DFT results

| Crystal | Symmetry | Case | measured | Theory | Result |
|---|---|---|---|---|---|
| Bi6TiO8(PO4)2 | C2 | - | - | hybrid DFT (HSE06) | average volume per atom 14.1 Å^3/atom |
| Ba2BiSb2 | Immm | - | - | r2SCAN+rVV10 | B_0 40 GPa |
| Zn2TiON2 | Cmc21 | - | - | DFT (r2SCAN) | Debye average elastic wave velocity (v_m) 3.65 km/s; longitudinal sound velocity along the fastest direction 7.15 km/s; minimum sound velocity over all directions 3.10 km/s; polycrystalline acoustic impedance 35.1 MRayl; Cahill–Watson–Pohl κ_L,min at T = 300 K 1.16 W/m·K |
| HgInAsSe | R3m | - | - | r2SCAN+rVV10 | phonon mean free path at 50% cumulative lattice thermal conductivity at 300 K (BTE, r2SCAN) 11.1 nm; four-phonon scattering fraction for heat-carrying modes at 300 K from the Boltzmann transport equation with r2SCAN 38.7 % |
| Sc2O3 | R-3c | - | - | AMSET without the carriers' screening of phonons (r2SCAN's bands fitted to HSE06's, with spin-orbit coupling) | hole mobility at 600 K (AMSET) 1 cm² V⁻¹ s⁻¹; peak thermoelectric power factor (PF) for holes calculated with AMSET at 600 K 5.4 μW/(cm K²); thermoelectric power from AMSET for 10¹⁹ holes/cm³ at 600 K 643 μV/K; maximum p-type thermoelectric figure of merit at 600 K (assumed κ_L) 0.31; μ_h (AMSET, 600 K, second-best axis) 1 cm² V⁻¹ s⁻¹; polar optical phonon scattering rate of holes in the pure crystal at 600 K 421.4 per ps |
| SrPd2Au4 | I4/mmm | (310) surface | - | DFT (r2SCAN) | surface energy per unit area 1.04 J m-2 |
| Nd2HgO4 | C2/m | element: O, site: O4 | - | BSE on r2SCAN | BSE core-exciton binding energy of the first O K-edge peak 1.6 eV; X-ray linear dichroism (XLD) at the oxygen K edge 5.91 Mb |
| beta-gallium oxide | - | - | linear thermal expansion coefficient 3.65 10⁻⁶/K (295 K, powder X-ray diffraction) | PBEsol, quasi-harmonic to first order | average linear thermal expansion coefficient at 300 K (PBEsol) 5.5 ppm/°C; linear thermal expansivity α averaged from 300 K to 1000 K using the PBEsol functional 7.0 ppm/°C; PBEsol Grüneisen parameter γ at 300 K 0.92; (∂P/∂T)_V at 300 K from PBEsol 2.69 MPa/K |
| Zr5Al3 | I4/mcm | (101) surface | Zr5Al3 (phase not stated): work function 3 eV (1550 K, approximate) | DFT (r2SCAN) | work function φ 3.73 eV |
| Mg2GaSbN4 | Pc | temperature: 300, grain: 20 | - | DFT (r2SCAN) | lattice thermal conductivity κ_L in the c direction at 300 K from the phonon BTE with the r2SCAN functional 52.85 W/m·K |
| Ag2ZnSiS4 | Pc | - | optical gap 3.28 eV | hybrid DFT (HSE06) | calculated E_g (direct) 3.10 eV |
| WC-type vanadium nitride | P-6m2 | - | - | DFT (r2SCAN) | square root of the Fermi-surface average of v_F² 2.99 10⁵ m/s; ħω_p,a 1.69 eV; b-axis plasma frequency 1.69 eV; ħω_p,c 1.49 eV |
| KSr6 | R-3 | - | - | DFT (r2SCAN) | average volume per atom 58.2 Å^3/atom |
| barium arsenate | R-3m | temperature: 300 | - | Boltzmann equation in PET-MAD, on a structure that the potential relaxed and DFT didn't | relative coherence contribution to the lattice thermal conductivity at 300 K (BTE, machine-learned potential) 16.43 %; relative contribution of four-phonon processes to the scattering of heat-carrying modes at 300 K, from the Boltzmann transport equation with a machine-learned potential 21.0 %; phonon mean free path at which the normalized cumulative κ_L reaches 0.5 (BTE with an MLFF, T = 300 K) 6.9 nm; κ_lat (a axis, 300 K, MLIP-BTE) 1.50 W/m·K; κ_L along b at 300 K (BTE, MLIP) 1.50 W/m·K; κ_ph ∥ c (300 K, BTE, ML potential) 2.07 W/m·K |
| Zr4NiP | P4/mcc | - | - | DFT (r2SCAN) | average volume per atom 18.6 Å^3/atom |
| MnCoB2 | Pmc21 | - | - | DFT (r2SCAN) | average volume per atom 8.0 Å^3/atom |
| Na2Nb4O11 | R3c | - | - | r2SCANh | magnetization M 0.00 μB per atom |
| SrSn3Se4 | R3m | - | - | HSEsol | clamped-ion dielectric permittivity ε(∞) 15.68; lowest optical phonon frequency at Γ 45 cm⁻¹; highest Γ-point phonon frequency including LO–TO splitting 184 cm⁻¹ |
| Mg3TcN4 | Pmn21 | - | - | DFT (r2SCAN) | ΔH_f -0.72 eV per atom |
| LaTcSi | P4/nmm | - | - | DFT (r2SCAN) | calculated density 6.68 g/cm^3; decomposition energy ΔE_d (compound minus competing phases) -18 meV atom⁻¹; cohesive energy 5.59 eV per atom; DOS at E_F 0.53 per eV per atom |
| yttrium orthovanadate | I41/amd | - | - | DFT (r2SCAN) | r2SCAN electronic dielectric constant 3.96 |
| Ag2CdSiSe2S2 | C2 | - | - | vdW-DF-cx | calculated band gap 0.69 eV |
| ScIn3S6 | I41/amd | temperature: 900, bands: hse06, carriers: holes, doping: 19 | - | AMSET without the carriers' screening of phonons (r2SCAN's bands fitted to HSE06's, with spin-orbit coupling) | hole mobility at 900 K (AMSET) 3 cm² V⁻¹ s⁻¹; μ_h (AMSET, 900 K, second-best axis) 5 cm² V⁻¹ s⁻¹; relative contribution of polar optical phonons to hole scattering in the pure crystal at 900 K 95 %; polar optical phonon scattering rate of holes in the pure crystal at 900 K 379.9 per ps; AMSET carrier mobility at a p-type doping level of 10¹⁹ cm⁻³ and T = 900 K 3 cm² V⁻¹ s⁻¹; hole conductivity σ_p from AMSET (10¹⁹ holes/cm³, 900 K) 4 S/cm |
| PtTi3N2 | P63/mmc | - | - | DFT (r2SCAN) | magnetization M 0.00 μB per atom |